First-principles data

1. MgYIr2Ga2 [P-3m1]: HSE06 (remark: without LO-TO splitting) top zone-centre optical mode 313 cm⁻¹
2. InB3N2Sb2 [No. 115]: GGA-PBEsol (remark: without LO-TO splitting) top zone-centre optical mode 685 cm⁻¹
3. CsYTeSe [No. 160]: PET-MAD-S 1.6 (machine-learned potential) (remark: without LO-TO splitting) top zone-centre optical mode 192 cm⁻¹
4. CdI2-type SiS2 [P-3m1], at 3 GPa: r2SCAN+D3(BJ) (remark: without LO-TO splitting) top zone-centre optical mode 586 cm⁻¹; vs measured: SiS2 (bulk chain structure of edge-sharing tetrahedra, Ibam) at ambient pressure: highest zone-centre phonon = 630 cm⁻¹ (Raman)
5. AlAsO4 [No. 65]: GGA-PBEsol (remark: without LO-TO splitting) top zone-centre optical mode 822 cm⁻¹
6. ordered AlSeBr0.25Cl0.25I0.5 [No. 1]: MACE-MPA-0+D3(BJ) (machine-learned potential) (remark: without LO-TO splitting) top zone-centre optical mode 506 cm⁻¹
7. FePt2Sb [No. 139], in the FeRh2Sb lattice: r²SCAN (remark: without LO-TO splitting) top zone-centre optical mode 226 cm⁻¹
8. La6Te4SO [C2/m], at 4 GPa: PET-MAD-S 1.6 (machine-learned potential) (remark: without LO-TO splitting) top zone-centre optical mode 273 cm⁻¹
9. AuTlBr4 [C2/m], -0.75% biaxial strain in the (010) plane: rVV10 (remark: without LO-TO splitting) top zone-centre optical mode 223 cm⁻¹
10. Mn2N [Pnnm]: r²SCAN (remark: without LO-TO splitting) top zone-centre optical mode 538 cm⁻¹
11. In4BiSb3 [No. 215], +0.8% uniaxial strain parallel to [001]: vdW-DF2 (remark: without LO-TO splitting) top zone-centre optical mode 139 cm⁻¹
12. NbCuNi6 [No. 65], -2% equibiaxial strain in (001): r²SCAN (remark: without LO-TO splitting) top zone-centre optical mode 297 cm⁻¹